{"compound": "monoclinic Ag1 Br1 Cl1", "space_group": "P2_1/m, monoclinic", "system": "[010] axis strained uniaxially by -1%", "method": "r2SCAN+D3(BJ)", "softest optical mode frequency at q = 0 (negative if unstable) [cm⁻¹]": 29.27}
{"compound": "monoclinic Cd2 S3 Se1 Sn2", "space_group": "Cm, monoclinic", "system": "lattice parameters set to Sn2Pb2S3Se values", "method": "DFT-PBEsol", "softest optical mode frequency at q = 0 (negative if unstable) [cm⁻¹]": -25.62}
{"compound": "tetragonal Ga1 Si1 Sr1 Zn2", "space_group": "I4mm, tetragonal", "method": "PET-OMat-S (machine-learned potential)", "softest optical mode frequency at q = 0 (negative if unstable) [cm⁻¹]": 72.27}
{"compound": "orthorhombic K1 O3 Ta1", "space_group": "Cmmm, orthorhombic", "method": "TM", "relative energy vs. the Pm-3m polymorph [meV atom⁻¹]": 45.01}
{"compound": "cubic F6 Ti1 Zn1", "space_group": "Fm-3m, cubic", "method": "DFT-r2SCAN", "a-axis lattice constant [Å]": 7.756, "ρ [g/cc]": 3.235, "average nearest-neighbor distance [Å]": 1.886}
{"compound": "C9Si", "space_group": "R3m", "method": "DFT-HSE06", "calculated band gap [eV]": 1.74}
{"compound": "hexagonal B2 Ba3 O12 Ti3", "space_group": "P-62m, hexagonal", "system": "biaxially strained by +1.6% in the (0001) plane", "method": "DFT-r2SCAN", "a-axis lattice constant [Å]": 8.940, "lattice parameter c [Å]": 3.767, "ρ [g/cc]": 4.899, "average nearest-neighbor distance [Å]": 1.817, "shortest center-to-vertex distance in the Ba coordination polyhedron [Å]": 2.758, "largest Ba–ligand distance in the first coordination shell [Å]": 3.299, "measured": "unstrained B2 Ba3 O12 Ti3 (P-62m): a = 8.738, c = 3.942 Å (diffraction)"}
{"compound": "Cd5ZnSSe5", "space_group": "R3", "method": "DFT-HSE06", "calculated band gap [eV]": 1.76}
{"compound": "monoclinic C2 Ti1 V2", "space_group": "C2/m, monoclinic", "method": "r2SCAN+SOC", "volume [Å³/atom]": 11.1}
{"compound": "orthorhombic ordered CdS0.5Te0.5", "space_group": "Pmn2_1, orthorhombic", "system": "under 2 GPa", "method": "DFT (LDA)", "remark": "without LO-TO splitting", "highest optical phonon frequency at Γ [cm⁻¹]": 311}
{"compound": "tetragonal Cd1 Mg4 S4 Se1", "space_group": "I-4m2, tetragonal", "system": "biaxially strained by -4.5% in the (110) plane", "method": "DFT-PBEsol", "volume [Å³/atom]": 22.9}
{"compound": "trigonal In3 Pd2", "space_group": "P-3m1, trigonal", "system": "[0001] axis strained uniaxially by +1.2%", "method": "r2SCAN+SOC", "calculated band gap [eV]": 0.00}